First-principles data

We ran r2SCAN+U on MnCuO2 (C2/m, no. 12) and found that its maximum local magnetic moment is 3.38 Bohr magnetons, its saturation magnetisation μ_0M_s is 0.00 T and its energy advantage of parallel spin alignment over the best alternative arrangement is -26 meV per magnetic atom. In experiments on it, the ordered moment is 3.03 μB (for Mn, roughly, at 4 K, by neutron diffraction, on a powder). We ran r2SCAN+U+rVV10 on Mg9MnO8(AsO4)2 (R-3m) and found that its maximum local magnetic moment is 2.64 Bohr magnetons, its saturation magnetisation μ_0M_s is 0.00 T and its energy advantage of parallel spin alignment over the best alternative arrangement is -1 meV per magnetic atom. We ran r2SCAN+rVV10 on PdK2P2 (Cmcm, no. 63) (remark: the magnetic order is undecided) and found that its maximum local magnetic moment is 0.10 Bohr magnetons, its saturation magnetisation μ_0M_s is 0.06 T and its unsigned degree of spin polarisation at E_F is 25 %. We ran r2SCAN on CoReSm (Cmcm, no. 63) (remark: 4f moments left out; the magnetic order is undecided) and found that its maximum local magnetic moment is 1.66 Bohr magnetons, its saturation magnetisation μ_0M_s is 0.18 T, its unsigned degree of spin polarisation at E_F is 2 % and its energy advantage of parallel spin alignment over the best alternative arrangement is -22.4 meV per magnetic atom. We ran r2SCAN+D4 on V2Al2PtTe7 (P3m1, no. 156) and found that its maximum local magnetic moment is 2.48 Bohr magnetons, its saturation magnetisation μ_0M_s is 0.00 T and its energy advantage of parallel spin alignment over the best alternative arrangement is -82 meV per magnetic atom. We ran r2SCAN on Zr3CuAu5 (I4mm) (remark: the magnetic order is undecided) and found that its maximum local magnetic moment is 0.21 Bohr magnetons, its saturation magnetisation μ_0M_s is 0.03 T, its unsigned degree of spin polarisation at E_F is 14 % and its energy advantage of parallel spin alignment over the best alternative arrangement is -2 meV per magnetic atom. We ran r2SCAN+rVV10 on Mo4C15O4N3Cl8 (Amm2) (remark: the magnetic order is undecided) and found that its maximum local magnetic moment is 0.08 Bohr magnetons, its saturation magnetisation μ_0M_s is 0.02 T, its unsigned degree of spin polarisation at E_F is 1 % and its energy advantage of parallel spin alignment over the best alternative arrangement is 3 meV per magnetic atom. We ran r2SCAN on RuSr3O5 (P4/mmm, no. 123) (remark: the magnetic order is undecided) and found that its maximum local magnetic moment is 0.98 Bohr magnetons, its saturation magnetisation μ_0M_s is 0.00 T, its unsigned degree of spin polarisation at E_F is 0.00 % and its energy advantage of parallel spin alignment over the best alternative arrangement is -3 meV per magnetic atom. When Co7ZnB4 (Amm2) is calculated with r2SCAN (remark: the magnetic order is undecided), the maximum local magnetic moment is 1.46 Bohr magnetons, the saturation magnetisation μ_0M_s is 0.00 T, the unsigned degree of spin polarisation at E_F is 0.00 % and the energy advantage of parallel spin alignment over the best alternative arrangement is -1 meV per magnetic atom. When La4RuN5 (Immm) is calculated with r2SCAN+rVV10, the maximum local magnetic moment is 0.72 Bohr magnetons, the saturation magnetisation μ_0M_s is 0.06 T, the unsigned degree of spin polarisation at E_F is 38 % and the energy advantage of parallel spin alignment over the best alternative arrangement is 7 meV per magnetic atom. We ran r2SCAN on AlSrO3 (Pm-3m, no. 221) and found that its maximum local magnetic moment is 0.31 Bohr magnetons, its saturation magnetisation μ_0M_s is 0.21 T, its unsigned degree of spin polarisation at E_F is 100 % and its energy advantage of parallel spin alignment over the best alternative arrangement is 18 meV per magnetic atom. We ran r2SCAN on La5Ca (C2/m, no. 12) and found that its maximum local magnetic moment is 0.19 Bohr magnetons, its saturation magnetisation μ_0M_s is 0.00 T, its unsigned degree of spin polarisation at E_F is 0.00 % and its energy advantage of parallel spin alignment over the best alternative arrangement is -9 meV per magnetic atom. When KNaNi2O4 (P21/c) is calculated with r2SCAN+U (remark: the magnetic order is undecided), the maximum local magnetic moment is 1.03 Bohr magnetons, the saturation magnetisation μ_0M_s is 0.00 T and the energy advantage of parallel spin alignment over the best alternative arrangement is -1 meV per magnetic atom. We ran r2SCAN on Al4VTiB12 (P6/mmm, no. 191) (remark: the magnetic order is undecided) and found that its maximum local magnetic moment is 0.76 Bohr magnetons, its saturation magnetisation μ_0M_s is 0.04 T, its unsigned degree of spin polarisation at E_F is 18 % and its energy advantage of parallel spin alignment over the best alternative arrangement is 5 meV per magnetic atom. When FeZnCu4Ge2S8 (Amm2, no. 38) is calculated with r2SCAN, the maximum local magnetic moment is 3.20 Bohr magnetons, the saturation magnetisation μ_0M_s is 0.00 T and the energy advantage of parallel spin alignment over the best alternative arrangement is -9 meV per magnetic atom. We ran r2SCAN on Mn4CrSiB2 (I4/mcm, no. 140) and found that its maximum local magnetic moment is 2.43 Bohr magnetons, its saturation magnetisation μ_0M_s is 1.26 T, its unsigned degree of spin polarisation at E_F is 33 % and its energy advantage of parallel spin alignment over the best alternative arrangement is 59 meV per magnetic atom. In experiments on Mn4CrSiB2 (alloy, I4/mcm), the saturation moment per atom is 0.641 μB (5 K, SQUID magnetometry at 7 T). When BaCr2VO6 (Cmcm) is calculated with r2SCAN+U, the maximum local magnetic moment is 2.40 Bohr magnetons, the saturation magnetisation μ_0M_s is 0.00 T and the energy advantage of parallel spin alignment over the best alternative arrangement is -22 meV per magnetic atom. When CaCrTiP3O12 (R3c, no. 161) is calculated with r2SCAN+U, the maximum local magnetic moment is 2.39 Bohr magnetons, the saturation magnetisation μ_0M_s is 0.00 T and the energy advantage of parallel spin alignment over the best alternative arrangement is -2 meV per magnetic atom. We ran r2SCAN on YBa2O4 (I4/mmm, no. 139) and found that its maximum local magnetic moment is 0.34 Bohr magnetons, its saturation magnetisation μ_0M_s is 0.09 T, its unsigned degree of spin polarisation at E_F is 29 % and its energy advantage of parallel spin alignment over the best alternative arrangement is 6 meV per magnetic atom. We ran r2SCAN+U on BiNiO3 (P21/m) and found that its maximum local magnetic moment is 1.65 Bohr magnetons, its saturation magnetisation μ_0M_s is 0.00 T and its energy advantage of parallel spin alignment over the best alternative arrangement is -73 meV per magnetic atom. In the lab, BiNiO3 (P-1) shows an ordered moment of 1.76 μB (for Ni, 5 K, neutron powder diffraction). We ran r2SCAN+rVV10 on BaY5P4 (P-3m1) and found that its maximum local magnetic moment is 0.23 Bohr magnetons, its saturation magnetisation μ_0M_s is 0.00 T, its unsigned degree of spin polarisation at E_F is 16 % and its energy advantage of parallel spin alignment over the best alternative arrangement is 25 meV per magnetic atom. When CoAlB4 (Cmmm) is calculated with r2SCAN (remark: the magnetic order is undecided), the maximum local magnetic moment is 0.35 Bohr magnetons, the saturation magnetisation μ_0M_s is 0.00 T, the unsigned degree of spin polarisation at E_F is 0.00 % and the energy advantage of parallel spin alignment over the best alternative arrangement is -3 meV per magnetic atom. We ran r2SCAN+U on monoclinic double perovskite CoPb2TeO6 (P2_1/c, no. 14) and found that its maximum local magnetic moment is 2.63 Bohr magnetons, its saturation magnetisation μ_0M_s is 0.00 T and its energy advantage of parallel spin alignment over the best alternative arrangement is -14 meV per magnetic atom. Experiment gives CoPb2TeO6 (P21/c) an ordered moment of 2.43 μB (monoclinic ordered double perovskite, for Co, 5 K, neutron powder diffraction). We ran r2SCAN on BaLaNbVO6 (C2/m) and found that its maximum local magnetic moment is 1.85 Bohr magnetons, its saturation magnetisation μ_0M_s is 0.00 T and its energy advantage of parallel spin alignment over the best alternative arrangement is -97 meV per magnetic atom. We ran r2SCAN on LiO3 (Imm2, no. 44) and found that its maximum local magnetic moment is 0.28 Bohr magnetons and its saturation magnetisation μ_0M_s is 0.00 T. We ran r2SCAN on Nb4Ti2Hf (R-3m, no. 166) (remark: the magnetic order is undecided) and found that its maximum local magnetic moment is 0.56 Bohr magnetons, its saturation magnetisation μ_0M_s is 0.08 T, its unsigned degree of spin polarisation at E_F is 21 % and its energy advantage of parallel spin alignment over the best alternative arrangement is 3 meV per magnetic atom. When Ni3LiO4 (Pm-3m, no. 221) is calculated with r2SCAN, the maximum local magnetic moment is 1.43 Bohr magnetons, the saturation magnetisation μ_0M_s is 0.00 T, the unsigned degree of spin polarisation at E_F is 0.00 % and the energy advantage of parallel spin alignment over the best alternative arrangement is -25 meV per magnetic atom. When Ni2Bi4O9 (P2_1/c, no. 14) is calculated with r2SCAN, the maximum local magnetic moment is 1.57 Bohr magnetons, the saturation magnetisation μ_0M_s is 0.00 T and the energy advantage of parallel spin alignment over the best alternative arrangement is -59 meV per magnetic atom. We ran r2SCAN on ScCu3S4 (I-42m, no. 121) and found that its maximum local magnetic moment is 0.29 Bohr magnetons, its saturation magnetisation μ_0M_s is 0.13 T, its unsigned degree of spin polarisation at E_F is 10 % and its energy advantage of parallel spin alignment over the best alternative arrangement is 8 meV per magnetic atom. When Zr2Sc (P6_3/mmc, no. 194) is calculated with r2SCAN (remark: the magnetic order is undecided), the maximum local magnetic moment is 0.06 Bohr magnetons, the saturation magnetisation μ_0M_s is 0.02 T, the unsigned degree of spin polarisation at E_F is 18 % and the energy advantage of parallel spin alignment over the best alternative arrangement is 0.5 meV per magnetic atom. We ran r2SCAN on CoReTh (Imma, no. 74) and found that its maximum local magnetic moment is 1.52 Bohr magnetons, its saturation magnetisation μ_0M_s is 0.00 T, its unsigned degree of spin polarisation at E_F is 0.00 % and its energy advantage of parallel spin alignment over the best alternative arrangement is -42 meV per magnetic atom. When IrFeCs4O6 (C2, no. 5) is calculated with r2SCAN+U, the maximum local magnetic moment is 3.71 Bohr magnetons, the saturation magnetisation μ_0M_s is 0.00 T and the energy advantage of parallel spin alignment over the best alternative arrangement is -1 meV per magnetic atom.